First-principles data

Compound  Symmetry  observed  Method  Result
HgI$_2$  Pnma, #62  -  r2SCAN+D4  magnetic moment per atom 0.00 Bohr magnetons per atom
BiHfO3Br  C2/m  -  r2SCANh  heat of formation -2.46 eV per atom
SnRu$_2$U$_2$  P4/mbm, #127  -  r2SCAN meta-GGA  incompressibility 134 GPa
Co$_{11}$Li$_{21}$O$_{32}$  C2, #5  -  r2SCAN+U  magnetic moment per atom 0.00 Bohr magnetons per atom
Bi2O2Se  P-3m1  Bi2O2Se (I4/mmm): volume 18.49 Å³/atom (diffraction)  r2SCAN+rVV10  volume 19.2 Å³ per atom
GeAs  P6$_3$/mmc, #194  -  optB86b-vdW  magnetic moment per atom 0.00 Bohr magnetons per atom
ScLiRb$_2$Sb$_2$  P$\bar{4}$m2, #115  -  r2SCAN meta-GGA  volume 34.0 Å³ per atom
AcRb$_3$F$_6$  P2$_1$/c, #14  -  HSE06 hybrid DFT  computed electronic band gap 7.65 eV
FeMoO4  F-43m  -  DFT (PBE)  volume 25.8 Å³ per atom
Li$_3$OCl  Pm$\bar{3}$m, #221  -  HSE06 hybrid DFT  magnetic moment per atom 0.00 Bohr magnetons per atom
TlCrCl3  C2/c  -  r2SCAN+U+rVV10  heat of formation -1.29 eV per atom
elpasolite LuKCs$_2$F$_6$  -  -  DFT (PBE)  heat of formation -3.31 eV per atom
LiBS$_2$  I$\bar{4}$2d, #122  -  DFT (PBE)  density 2.28 g/cm3; crystal binding energy relative to isolated atoms 4.30 eV per atom
NiLu$_4$  Pbcm, #57  -  DFT (PBE)  volume 25.3 Å³ per atom
CuBrCl  Cm  -  r2SCAN meta-GGA  heat of formation -0.59 eV per atom
NO$_3$  Cmme, #67  -  r2SCAN+D4  site magnetic moment (max.) 0.21 Bohr magnetons; saturation magnetization 0.00 T; ferromagnetic stabilization energy relative to the lowest competing magnetic order -1 meV per magnetic atom